Computed values

Compound	Space group	Functional	Remark	Result	observed
cubic V3AuC	Pm-3m	r2SCAN meta-GGA	-	log moment slope with log volume 2.56; hydrostatic bulk modulus 192 GPa	-
rhombohedral ScAlF6	R-3	r2SCAN meta-GGA	-	nearest neighbours (Al–F) 1.80 Å; nearest neighbours (Sc–F) 2.01 Å	-
Ca3Ag3SiP2	P-62m	r2SCAN meta-GGA	metallic, and in good metals electrons carry most of the heat	bulk over shear modulus 1.72; longitudinal sound speed 5.09 km/s; transverse sound speed 2.92 km/s; mean sound speed 3.24 km/s; Debye temperature 355 K; minimum lattice thermal conductivity 0.82 W/(m K)	-
hexagonal LaCo3Sn2	P6_3/mmc	r2SCAN meta-GGA	-	mean Bader basin volume (La) 25.1 Å³; mean Bader basin volume (Co) 14.0 Å³; mean Bader basin volume (Sn) 25.1 Å³	-
hexagonal YCu2In	P6_3/mmc	r2SCAN meta-GGA	-	volume 18.6 Å³ per atom	YCu2In (Fm-3m): volume 17.98 Å³/atom (diffraction)
triclinic C13H18BrNO2S	P-1	HSE06 hybrid DFT	-	computed least direct gap 5.05 eV; computed band gap with spin-orbit coupling 5.00 eV	-
hexagonal Ni2Nb9S6	P-62m	r2SCAN meta-GGA	-	mean Bader basin volume (Ni) 15.9 Å³; mean Bader basin volume (Nb) 14.8 Å³; mean Bader basin volume (S) 22.4 Å³	-
trigonal Sr3Mn2NbO9	P-3m1	r2SCAN+U	-	bulk modulus 173 GPa	-